First-principles data

HSE06@PBE run on CaF2 (Fm-3m), (110) surface, 9.4 Å film finished: E_vac − E_VBM = 8.41 eV; vs expt.: CaF2 (Fm-3m): ionisation energy = 11.96 eV (printed as work function, Fermi energy plus half the gap)
PBE run on Al7 Mo1 Pt3 W1 (P312) finished: formation enthalpy = -0.41 eV per atom
PBE+D3 run on Cd1 Mg10 O12 Zn1 (P-1) (remark: doubtful: it includes the strain energy of another functional's geometry) finished: mixing energy relative to Mg5ZnO6 and Mg5CdO6 in the C2/m structure = 5.633 meV atom⁻¹
PBEsol run on Li1 Na1 O6 Ta2 (R3) finished: conduction-band effective mass = 2.39 m₀
PBEsol run on Cu1 F4 In1 (C2/m) finished: lattice parameter a = 6.907 Å, cell length b = 7.325 Å, lattice constant c = 3.348 Å, calculated density = 5.014 g/cm3, average distance from each atom to its closest neighbor = 2.027 Å, mean Cu–neighbor distance (2 nearest neighbors) = 1.933 Å
HSE06@PBE run on Cl3 H1 Rb4 (P4/mmm), (110)-oriented surface, slab thickness = 12.9 Å finished: theoretical Eg^dir = 4.015 eV
HSE06@PBE run on Ge1 O4 Sn1 (P2/c) finished: theoretical widest DOS gap near the Fermi level EF = 3.487 eV, theoretical occupied-unoccupied gap = 3.487 eV
r²SCAN+D3(BJ) run on Ga4 In2 S5 Se1 (Cm), atomically thin sheet, 1 layer thick finished: average distance from each atom to its closest neighbor = 2.390 Å, distance between the outermost atomic planes = 5.148 Å, lattice parameter a = 3.699 Å, cell length b = 19.22 Å
SevenNet-0 (machine-learned potential) run on Ge1 Sb1 Ti1 (P4/nmm) finished: formation enthalpy = -0.50 eV per atom
vdW-DF-cx run on LiH (Fm-3m) finished: atomic volume = 8.3 Å3/atom; vs expt.: volume = 8.16 Å³/atom (diffraction)
LDA run on Al1 C2 V1 (P63mc), neutral interstitial hydrogen atom (H_i), 32-site supercell, all Δμ = 0 relative to the elemental phases (remark: doubtful: it includes the strain energy of another functional's geometry) finished: formation energy = -0.12 eV
PBE run on Al1 Ga1 In1 N3 (Cm) finished: lattice parameter a = 12.24 Å, cell length b = 3.288 Å, lattice constant c = 7.806 Å
r2SCAN run on AlBN2 (P3m1), (11-20) surface, 8.6 Å film finished: EA = 2.12 eV
PBEsol run on Mo1 Ta1 (Cmmm), (100)-oriented surface, slab thickness = 6.4 Å finished: work function Φ = 4.01 eV
LAK run on C3 Ge1 Si3 Sn1 (P3m1), neutral missing silicon atom (v_Si) (next to 4 C), supercell of 32 atoms finished: density of electronic states g(E) within roughly 0.4 eV on either side of the Fermi level = 0.158 states/eV per atom
LDA run on Ti1 W1 (Cmmm), (100)-oriented surface, slab thickness = 4.7 Å finished: density of electronic states g(E) within roughly 0.2 eV on either side of the Fermi level = 1.075 states/eV per atom
PBEsol run on Al1 Bi2 Ga1 (P3m1), (11-20)-oriented surface, slab thickness = 11.2 Å finished: EA = 3.96 eV
PBE run on α-LiFeO2-type LiInO2, (001)-oriented surface, slab thickness = 4.8 Å finished: E_vac − E_VBM = 5.29 eV
MEAM (force field) run on C1 Si7 (P-43m) finished: atomic volume = 17.6 Å3/atom
LDA run on CdCl2-type NiCl2, atomically thin sheet, number of layers: 2 finished: EA = 5.55 eV
PW91 run on Ge1 Si1 W1 (Cmcm), (010)-oriented surface, slab thickness = 16.1 Å (remark: doubtful: it includes the strain energy of another functional's geometry) finished: surface formation energy = 1.77 J m⁻²
LDA (VWN) run on L12 FePd3, (111)-oriented surface, slab thickness = 9.0 Å (remark: doubtful: it includes the strain energy of another functional's geometry) finished: surface formation energy = 1.93 J m⁻²
PBE run on Al2 As1 Sb1 (R3m) finished: elastic tensor component C13 = 28.70 GPa, elastic tensor component C33 = 115.0 GPa, elastic tensor component C44 = 29.36 GPa
MACE-MPA-0 (machine-learned potential) run on Al1 Cu1 Ni1 (Cm), (010)-oriented surface, slab thickness = 8.2 Å finished: surface formation energy = 1.73 J m⁻²